HfWSe₂Te₂ in P6̄m2, #187 was studied in r2SCAN+D3(BJ), where its lattice constant a equals 3.541 Å, its lattice constant c equals 13.71 Å, its density equals 8.651 g/cm³, its mean distance to the nearest neighbour equals 2.708 Å, its shortest distance from Se to its first shell of neighbours equals 2.588 Å and its longest distance from Se to its first shell of neighbours equals 2.588 Å. Within DFT-PBEsol, AgCs₂AsBr₆ in Fm3̄m, #225 is found to have an elastic constant C44 of 10.29 GPa, a Poisson's ratio (Hill average) of 0.320, a longitudinal speed of sound in a polycrystal of 3.067 km/s, a transverse speed of sound in a polycrystal of 1.579 km/s and an elastic Debye temperature of 166.6 K. Within DFT-PBE, Au₇GeSi in P3m1, #156 is found to have a density of states within about 0.2 eV of the Fermi level of 0.324 states/eV per atom. Within DFT-PBE, CuKF₂ in P4/mmm, #123 is found to have a mean Fermi velocity of 1.562 10⁵ m/s. Within DFT-PBEsol, BaSb2O6 in P-31m (remark: without LO-TO splitting) is found to have a top optical phonon of 643 cm-1. Na₆AsPO₈ in P23, #195 (at 5 GPa) was studied in DFT-r2SCAN (remark: doubtful), where its hole mass (harmonic mean over directions) equals 4.305 m_e. Within DFT-PBEsol, Ag6GaSn in Pmm2 (+3% biaxial strain in the (001) plane) is found to have a longest distance from Sn to its first shell of neighbours of 3.013 Å and a strain normal to the (001) plane of -3.226 %. Within rigid-ion Morse (force field), wurtzite ZnO is found to have a lowest optical phonon at the zone centre (negative if imaginary) of 111.1 cm⁻¹. Pt₂PdTe₃ in Cmc2₁, #36 (-1% biaxial strain in the (001) plane) was studied in PET-OMat-S (machine-learned potential), where its volume equals 22 Å³/atom. Within MACE-MPA-0+D3(BJ) (machine-learned potential), Ga₆P₃As₂Sb in Cm, #8 (+1% biaxial strain in the (010) plane) is found to have an energy relative to the unstrained cell of 1.946 meV/atom and a mean in-plane stress, positive in tension of 1.379 GPa. austenitic GaMnNi₂ (-0.75% uniaxial strain along [111]) was studied in SevenNet-0 (machine-learned potential), where its volume equals 12 Å³/atom. Within vdW-DF-cx, Sn₄Cu₃Pt in P2/m, #10 (-1% biaxial strain in the (010) plane) (remark: doubtful) is found to have a density of states within about 0.2 eV of the Fermi level of 0.352 states/eV per atom. Ti₂NbZrGe₂Si₆ in C2, #5 was studied in PET-OMat-S (machine-learned potential), where its volume equals 15 Å³/atom. Within HSE06@PBE, a nanosheet of ordered Cd₀.₅Zn₀.₅Cl₂ (+1% biaxial strain in its plane) is found to have an ionization energy of 9.0 eV. Within DFT (LDA), GeSc₂TiO₆ in R3, #146 (-1% biaxial strain in the (0001) plane) (remark: doubtful) is found to have a mean electron mass of 1.56 m_e. AlPt₃ in Pm3̄m, #221 was studied in DFT-r2SCAN, where its density of states within about 0.2 eV of the Fermi level equals 0.652 states/eV per atom and its mean Fermi velocity equals 3.983 10⁵ m/s. NiMnCoFe in Pmmm, #47 (+2% uniaxial strain along [100]) was studied in DFT-PBE, where its calculated band gap equals 0.0 eV. Within PET-OMat-S (machine-learned potential), GaAlBi2 in R3m is found to have an elastic constant C44 of 18.06 GPa, a Poisson's ratio (Hill average) of 0.260, a longitudinal speed of sound in a polycrystal of 3.179 km/s, a transverse speed of sound in a polycrystal of 1.811 km/s and an elastic Debye temperature of 185.4 K. Sn₂Cr₄O₉F₂ in C2/m, #12 was studied in PBE+U, where its largest spin moment on one atom equals 2.750 μB. MoSi2-type CuHf₂ in I4/mmm, #139 was studied in RPBE, where its density of states within about 0.2 eV of the Fermi level equals 0.504 states/eV per atom and its mean Fermi velocity equals 3.644 10⁵ m/s. TiZrPbSnO₆ in Imm2, #44 (-1.2% biaxial strain in the (001) plane) was studied in DFT-PBEsol (remark: doubtful), where its mean electron mass equals 0.93 m_e. Within DFT-HSE06, AlBiS₃ in R3c, #161 (at 0.5 GPa) is found to have a calculated smallest direct gap of 2.585 eV. TaNb4CN4 in Amm2 (at 8 GPa) was studied in DFT-PBE, where its volume equals 11 Å³/atom. Within optB88-vdW, Bi₂O₂Te in R3m, #160 (at 8 GPa) is found to have a volume of 20 Å³/atom. Within DFT-PBEsol, BaCaZrSnO6 in F-43m is found to have a calculated smallest direct gap of 3.934 eV. WTa₃C₄ in P2/m, #10 was studied in SevenNet-l3i5 (machine-learned potential), where its energy relative to the C2/c order equals 0.622 meV/atom. As measured, HfSiSe (P4/nmm) has a volume of 18.27 Å³/atom (diffraction). HfSiSe in P4/nmm, #129 was studied in DFT-PBEsol, where its volume equals 18 Å³/atom. Within DFT-r2SCAN, BiRuO3 in P4mm is found to have a density of states within about 0.4 eV of the Fermi level of 0.474 states/eV per atom. Within DFT-PBE, SnInAu₂ in P4/mmm, #123 is found to have a mean Fermi velocity of 10.73 10⁵ m/s. Within DFT-PBEsol, Nb4AsP3 in C2 (+1.6% biaxial strain in the (001) plane) is found to have a volume of 16 Å³/atom. Mg2GeSiO6 in R3 was studied in DFT-r2SCAN, where its hole mass (harmonic mean over directions) equals 2.173 m_e. ZnCaPI in R3m, #160 was studied in DFT-PBE, where its elastic constant C11 equals 88.33 GPa, its elastic constant C12 equals 20.06 GPa, its elastic constant C13 equals 0.12 GPa, its elastic constant C33 equals 4.52 GPa and its elastic constant C44 equals -0.06 GPa.